[GGA-PBE] Sc3InN4 (C2/m), Si substituting for In, 1 in 4: a-axis lattice constant = 14.04 Å, unit cell dimension b = 3.196 Å, lattice constant c = 10.53 Å, mean dopant–neighbour distance over the 6 closest atoms = 2.081 Å, per-atom volume change ΔV/V_0 = -2.585 %
[GGA-PBEsol] AuGaLi2 (F-43m), Cd_Li (next to 4 Ga and 4 Li), 1 out of 16: a-axis lattice constant = 6.202 Å, mean dopant–neighbour distance over the 8 closest atoms = 2.730 Å, per-atom volume change ΔV/V_0 = 1.488 %
[PBE+D3(BJ)] PtSTe3Ti (Pm): a-axis lattice constant = 5.950 Å, unit cell dimension b = 3.762 Å, lattice constant c = 6.251 Å, D_calc = 7.829 g/cc, average nearest-neighbor distance ⟨d_NN⟩ = 2.549 Å, conventional unit cell angle β = 94.30 °
[GGA-PBEsol] S2Sn (Fd-3m): a-axis lattice constant = 10.37 Å, D_calc = 4.361 g/cc, average nearest-neighbor distance ⟨d_NN⟩ = 2.575 Å, minimum interatomic distance = 2.575 Å; vs experiment: S2Sn (berndtite, P-3m1): density = 4.5 g/cm³ (synthetic)
[GGA-PBE] wurtzite-stannite Cu2CdGeS4 (Pmn21), P substituting for S (site 2 of 3), 1 in 16: a-axis lattice constant = 7.744 Å, unit cell dimension b = 6.630 Å, lattice constant c = 6.372 Å, mean dopant–neighbour distance over the 4 closest atoms = 2.323 Å, per-atom volume change ΔV/V_0 = 0.168 %
[GGA-PBEsol] Ge6NbTa2 (C222): a-axis lattice constant = 4.940 Å, unit cell dimension b = 8.560 Å, lattice constant c = 6.743 Å, D_calc = 10.37 g/cc, average nearest-neighbor distance ⟨d_NN⟩ = 2.655 Å, minimum interatomic distance = 2.649 Å
[GGA-PBE] O3SrTi (Amm2): a-axis lattice constant = 3.930 Å, unit cell dimension b = 5.592 Å, lattice constant c = 5.612 Å
[GGA-PBE] CSi2 (C2/m), As substituting for Si (next to 1 C), 6.25% As: a-axis lattice constant = 11.33 Å, unit cell dimension b = 3.279 Å, lattice constant c = 4.881 Å, d_avg (doped site to nearest atom) = 2.148 Å, per-atom volume change ΔV/V_0 = 1.379 %
[r2SCAN meta-GGA] Ga3Ti (Pm-3m): a-axis lattice constant = 3.951 Å, D_calc = 6.923 g/cc, average nearest-neighbor distance ⟨d_NN⟩ = 2.793 Å, minimum interatomic distance = 2.793 Å
[GGA-PBE] Th2S3-type Ti2O3 (Pnma): a-axis lattice constant = 7.878 Å, unit cell dimension b = 2.853 Å, lattice constant c = 8.194 Å, D_calc = 5.184 g/cc, average nearest-neighbor distance ⟨d_NN⟩ = 2.053 Å, minimum interatomic distance = 2.001 Å; vs experiment: a = 7.825, b = 2.851, c = 8.097 Å (powder, X-ray diffraction, on the paper's own axes); Ti2O3 (R-3c): density = 4.574 g/cm³ (X-ray)
[GGA-PBE] Al7As5P2 (R3m), Ge_Al (site 5 of 7), 14.3% Ge doping: a-axis lattice constant = 4.053 Å, lattice constant c = 67.89 Å, mean dopant–neighbour distance over the 4 closest atoms = 2.438 Å, per-atom volume change ΔV/V_0 = 1.102 %
[GGA-PBE] C2HfN3Zr4 (Cm): a-axis lattice constant = 5.675 Å, unit cell dimension b = 3.277 Å, lattice constant c = 13.51 Å
[GGA-PBEsol] AlCu6Ti (Pmm2): a-axis lattice constant = 4.263 Å, unit cell dimension b = 5.087 Å, lattice constant c = 4.505 Å
[GGA-PBEsol] LaPd2Sb2 (P4/nmm): a-axis lattice constant = 4.627 Å, lattice constant c = 10.40 Å; vs experiment: a = 4.568, c = 10.266 Å (polycrystal)
[PBE+D3(BJ)] Sb2S3 (R-3m), under +1.5% of biaxial strain in the (0001) plane: a-axis lattice constant = 3.938 Å, lattice constant c = 26.75 Å
[GGA-PBEsol] ordered Si1.5Ge1.5N4 (Pm): a-axis lattice constant = 7.844 Å, unit cell dimension b = 3.006 Å, lattice constant c = 7.872 Å, conventional unit cell angle β = 119.6 °
[GGA-PBEsol] CHfNTa (R3m): a-axis lattice constant = 3.163 Å, lattice constant c = 15.54 Å, D_calc = 14.26 g/cc, average nearest-neighbor distance ⟨d_NN⟩ = 2.219 Å, minimum interatomic distance = 2.193 Å
[GGA-PBE] brezinaite (Cr3S4) (C2/m): a-axis lattice constant = 12.65 Å, unit cell dimension b = 3.465 Å, lattice constant c = 6.074 Å, D_calc = 3.981 g/cc, average nearest-neighbor distance ⟨d_NN⟩ = 2.400 Å, conventional unit cell angle β = 117.0 °; vs experiment: b = 3.428 Å (powder, X-ray diffraction, on the paper's own axes), density = 4.158 g/cm³ (x-ray)
[r2SCAN meta-GGA] BrKO3 (R3m), Ba_K, 25% Ba doping (remark: doubtful): a-axis lattice constant = 5.932 Å, lattice constant c = 7.933 Å
[GGA-PBEsol] wurtzite AlAs (P63mc): a-axis lattice constant = 4.010 Å, lattice constant c = 6.581 Å
[r2SCAN meta-GGA] Cu2S4SnZn (I-4), Ga_Sn, 1 out of 4: a-axis lattice constant = 5.370 Å, lattice constant c = 10.80 Å, mean dopant–neighbour distance over the 4 closest atoms = 2.303 Å, per-atom volume change ΔV/V_0 = -1.755 %
[GGA-PBE] CuAu-I-type GaSb0.5As0.5: a-axis lattice constant = 4.230 Å, lattice constant c = 5.993 Å
[GGA-PBEsol] N5Sc4Y (R-3m), C_N (site 2 of 3), 1 out of 15: a-axis lattice constant = 3.228 Å, lattice constant c = 39.50 Å, mean dopant–neighbour distance over the 6 closest atoms = 2.286 Å, per-atom volume change ΔV/V_0 = 0.861 %
[GGA-PBEsol] orthorhombic InS: a-axis lattice constant = 4.367 Å, unit cell dimension b = 10.67 Å, lattice constant c = 3.946 Å, D_calc = 5.305 g/cc, average nearest-neighbor distance ⟨d_NN⟩ = 2.514 Å, minimum interatomic distance = 2.514 Å; vs experiment: a = 4.443, b = 10.642, c = 3.94 Å (diffraction, on the paper's own axes), density = 5.18 g/cm³